Simulation summary

Compound & Symmetry & System & experimental value & Functional & Remark & Result \\
\hline
BaSiTe3 & P-1 & (001) surface, 7.9 Å film & - & PBEsol+D3(BJ) & doubtful: it includes the strain energy of another functional's geometry & γ_surf 0.45 J/m² \\
IrCuZnGa & - & thin film exposing the (100) face, thickness ≈ 10 Å, Au substituted for the outermost Cu & - & HSEsol & - & work function 4.70 eV \\
BeP₂ & #15 & (001) surface, 11.2-Å-thick slab & - & DFT (PBEsol) & - & γ_surf 1.50 J/m² \\
Ba6PtAs2 & P-1 & - & - & vdW-DF2 & - & density of states within about 0.4 eV of the Fermi energy 0.753 states/eV per atom \\
Rb₃PoH & #166 & neutral point defect Rbᵢ, 35-atom host supercell, chemical potentials taken from the elemental phases & - & DFT (r2SCAN) & - & formation energy E_f 2.23 eV \\
Pb4SnSeTe4 & R-3m & (11-20) surface, 4.5 Å film & - & DFT-LDA & - & theoretical band gap 1.05 eV \\
ZnAs₂ & #96 & point defect Al_Zn, sublattice concentration 1/16 & - & hybrid DFT (HSE06) & - & substitutional energy 0.62 eV \\
ordered Sc₀.₅In₀.₅N & #51 & (010) surface, 8.1-Å-thick slab & - & HISS & - & ionisation energy 4.31 eV \\
BaMgAgGe2 & I-4m2 & - & - & DFT (r2SCAN) & - & density of states within about 0.2 eV of the Fermi energy 0.256 states/eV per atom \\
LiI & Fm-3m & (110) surface, 8.4 Å film & bulk LiI (NaCl structure, Fm-3m): band gap 6.1 eV & DFT (PBEsol) & - & theoretical lowest direct bandgap 3.719 eV \\
Ag2GaAl4 & R-3m & - & - & DFT-LDA & doubtful & density of states within about 0.2 eV of the Fermi energy 0.314 states/eV per atom \\
AgAt & #216 & (110) surface, 9.4-Å-thick slab & - & optB86b-vdW & doubtful: it includes the strain energy of another functional's geometry & γ_surf 0.19 J/m² \\
hexagonal ZnTe & #186 & point defect Mo_Zn, sublattice concentration 1/18 & ZnTe (P63mc): band gap 2.3 eV (nanostructure, micro-photoluminescence of single nanowires at room temperature) & DFT (r2SCAN) & doubtful: a missing or small moment may come from starting with too little spin, or none & theoretical widest band gap in the vicinity of the Fermi level 0.922 eV; theoretical energy gap between occupied and unoccupied states 0.626 eV \\
CaRu₂O₆ & #162 & neutral point defect Ca_Ru, 27-atom supercell & - & PBEsol+DMFT & - & largest long-lived d-shell local moment in the paramagnetic state 1.617 μ_B; largest instantaneous d-shell magnetic moment 2.240 μ_B \\
ordered TaSe₀.₂₅S₁.₇₅ & #160 & - & - & SCAN+rVV10 & - & ΔHf -1.12 eV atom⁻¹ \\
Pb₅Sn₂Se₆Te & #1 & neutral point defect Vac_Pb (site 1 of 5), 28-atom host supercell, chemical potentials taken from the elemental phases & - & DFT-LDA & doubtful: it includes the strain energy of another functional's geometry & formation energy E_f 1.69 eV \\
CaPt₇Bi₂P₂ & #139 & point defect Ni_Pt (12-fold site), sublattice concentration 1/14 & - & HSEsol & - & density of states within about 0.4 eV of the Fermi energy 0.292 states/eV per atom \\
IrPdSi₂ & #11 & (010) surface, 8.8-Å-thick slab & - & DFT-LDA & - & density of states within about 0.2 eV of the Fermi energy 0.469 states/eV per atom \\
NbSe₂H & #160 & - & - & HSE06+D3 & - & volume per atom 16.6 Å³/atom \\
TiSiGe & #43 & - & - & DFT (r2SCAN) & - & ΔHf -0.43 eV atom⁻¹ \\
PtPb₂ & #140 & (100) surface, 10.5-Å-thick slab & - & r²SCAN+SOC & - & work function 3.82 eV \\
LaCuO₃ & #14 & - & LaCuO3 (P4/mmm): volume 11.59 Å³/atom (diffraction) & hybrid DFT (HSE06) & - & volume per atom 15.1 Å³/atom \\
Li8TeSe3O16 & P2 & neutral Li vacancy (site 3 of 5), 28-atom cell & - & hybrid DFT (HSE06) & doubtful: the cell, or its vacuum, may be too small for this result & theoretical widest band gap in the vicinity of the Fermi level 2.794 eV; theoretical energy gap between occupied and unoccupied states 2.794 eV; maximum local spin moment 0.446 μ_B \\
CeAgGe & P63mc & (11-20) surface, 6.7 Å film & - & DFT (PBEsol) & - & work function 3.69 eV \\
ZrAuIn & P-62m & (10-10) surface, 18.7 Å film & - & DFT (r2SCAN) & - & work function 4.02 eV \\
MgMoN₂ & #194 & point defect Mn_Mg, 25% Mn substitution & - & DFT (PBEsol) & - & net magnetic moment of the simulation cell (spin only) 4.94 μ_B; maximum local spin moment 3.968 μ_B \\
K₃Rb₂AuO₂Te & #115 & - & - & hybrid DFT (HSE06) & - & D_calc 3.733 g/cm^3; ⟨dNN⟩ 2.606 Å; lattice parameter a 5.563 Å; lattice constant c 9.269 Å; K–neighbour distance averaged over the 2 closest atoms 2.741 Å; Rb–neighbour distance averaged over the 2 closest atoms 2.788 Å \\
TiMo₂Al & #216 & (110) surface, 11.0-Å-thick slab & - & WC & - & density of states within about 0.2 eV of the Fermi energy 0.756 states/eV per atom \\
RuB & #187 & (112̄0) surface, 7.1-Å-thick slab & - & hybrid DFT (HSE06) & doubtful: it includes the strain energy of another functional's geometry & γ_surf 3.15 J/m² \\
Pd₂Se₃ & #60 & (010) surface, 13.0-Å-thick slab & - & DFT (r2SCAN) & - & work function 5.54 eV \\
L12 CoPt₃ & - & - & ordered moment 1.64 μB (for Co, polarized neutron diffraction) & PBEsol+SOC & - & density of states within about 0.4 eV of the Fermi energy 1.377 states/eV per atom; maximum local spin moment 1.902 μ_B; largest orbital moment magnitude on any atom 0.055 μ_B \\
ordered Si₀.₅Sn₀.₅ & #95 & - & - & hybrid DFT (HSE06) & - & volume per atom 26.8 Å³/atom \\